compound & space group & system & method & volume [Å³ per atom] & measured \\
\hline
MgAl & #10 & +1% uniaxial strain parallel to [001] & SevenNet-0 (machine-learned potential) & 19.8 & - \\
K$_2$Si$_2$O$_5$ & #88 & - & PBEsol & 16.4 & K2Si2O5 (Cc): volume 15.15 Å³/atom (150 K, diffraction) \\
Mo$_4$Se$_5$Te$_3$ & #6 & - & PET-OMat-S+D3(BJ) (machine-learned potential) & 21.6 & - \\
Sc3GaN4 & P4/mmm & - & r2SCAN & 11.0 & - \\
CuAsSe$_2$ & #122 & - & PBEsol & 23.9 & - \\
2H-SnS2 & P-3m1 & - & PBE+D3(BJ) & 22.5 & - \\
LiAgCl$_2$ & #31 & - & PET-MAD-S 1.6+D3(BJ) (machine-learned potential) & 22.8 & - \\
BiSb & R3m & - & PBE & 34.4 & - \\
Rb$_3$BiSbCl$_9$ & #156 & - & PET-MAD-S 1.6 (machine-learned potential) & 32.9 & - \\
Cd$_5$S$_3$Se$_2$ & #160 & at 4 GPa & PET-OMat-S (machine-learned potential) & 25.8 & - \\
LiNiAl$_2$ & #225 & at 8 GPa & LDA & 11.3 & - \\
NaCl-type LiH & - & - & PBE+D3 & 7.5 & volume 8.16 Å³/atom (diffraction) \\
Ag3Cu3Sn2 & Amm2 & -0.5% uniaxial strain along [010] & PBE & 17.2 & - \\
LiNbSe$_3$ & #12 & - & r2SCAN & 22.7 & - \\
CaHBr & P63/mmc & - & PBE & 19.5 & CaHBr (P4/nmm): volume 19.62 Å³/atom (diffraction) \\
InNbS$_4$ & #187 & (0001)-plane biaxial strain: +2.4% & PBE+D3(BJ) & 20.1 & - \\
HfZrTi2O8 & P2/m & - & MACE-MPA-0 (machine-learned potential) & 10.3 & - \\
In2AlP2As & I-4m2 & - & MACE-MPA-0 (machine-learned potential) & 25.3 & - \\
RuRhCo2 & P4/mmm & - & PET-OMat-S (machine-learned potential) & 12.3 & - \\
kesterite-type Cu$_2$MgSnS$_4$ & - & - & PBE & 21.2 & - \\
CrNbO$_4$ & #65 & magnetic moments reversed on every other (001) plane & PBE & 11.0 & - \\
W3MoGeSi7 & Cm & +1.2% biaxial strain in the (001) plane & PBEsol & 13.8 & - \\
tetragonal PbTiO3 & P4mm & +1.5% uniaxial strain along [100] & PBE & 14.1 & unstrained PbTiO3 (P4mm): volume 12.66 Å³/atom (90 K, diffraction) \\
Ta$_2$MoVC$_4$ & #12 & (001)-plane biaxial strain: +2% & PBE & 10.7 & - \\
PtAl3 & Cmmm & - & PBE & 15.4 & - \\
CdIn$_2$GeO$_6$ & #187 & at 15 GPa & MACE-MPA-0 (machine-learned potential) & 12.2 & - \\
MgZn$_3$F$_8$ & #71 & - & r2SCAN & 11.4 & - \\
Ga$_4$PAsSb$_2$ & #1 & P1 configuration, 58% heteroatomic pairs & LDA & 24.2 & - \\
Cu$_2$AlGaS$_4$ & #82 & (001)-plane biaxial strain: -2% & PET-OMAD-S (machine-learned potential) & 17.9 & - \\
HgCdSeTe & #17 & - & r2SCAN & 32.3 & - \\
10H-ZnS & - & (10$\bar{1}$0)-plane biaxial strain: +3% & PBE & 21.0 & unstrained ZnS (10-layer polytype, P63mc): volume 19.76 Å³/atom (diffraction) \\
hexagonal BaTiS$_3$ & #194 & - & PBE & 23.5 & volume 22.92 Å³/atom (diffraction) \\